DFT results

HgBe3Te4 (P-43m), (110) biaxial strain, ε = +1.5% / MGGAC / computed band gap: 1.8 eV
Cd4SnTe5 (R3m) / r²SCAN / electron effective mass: 0.18 electron masses
BiHg3ClI2 (Pm) / LDA / volume: 33 Å³ per atom
Sn2Ni (Fm-3m) / MACE-MPA-0 (machine-learned potential) / bulk modulus: 75 GPa
GaIn3SbAs3 (Amm2), (100) biaxial strain, ε = +3.6% / AM05 / energy relative to the unstrained cell: 22.81 meV/atom / mean in-plane stress, positive in tension: 3.446 GPa
AgBa2Sb (Fm-3m) / r²SCAN / density: 5.805 g/cm³ / mean distance to the nearest neighbour: 3.605 Å / lattice constant a: 8.325 Å / mean distance from the Ba site to its 8 nearest neighbours: 3.605 Å
chalcopyrite beryllium silicon nitride / MS0 / volume: 8 Å³ per atom; vs measured: BeSiN2 (Pna21): volume 8.36 Å³/atom (diffraction)
PdCo2FeN (P4/mmm) / HSE / lowest optical phonon at the zone centre (negative if imaginary): 153.7 cm⁻¹
LiH4WNS4 (I-4) / r2SCAN+D3(BJ) / lowest optical phonon at the zone centre (negative if imaginary): -167.9 cm⁻¹
LaMg (P4/nmm) / GGA-PBEsol / resistivity from phonons at 300 K (in the basal plane): 51.66 μΩ cm / resistivity from phonons at 300 K (along c): 50.96 μΩ cm / electron-phonon coupling constant λ: 1.137 / electrons' mean free path at 300 K: 2.476 nm
Zn3In3As2PTe3 (Cm) / HISS / computed band gap: 1.5 eV
CuPtRhNb (I-4m2) / HSE / formation energy: -0.6 eV per atom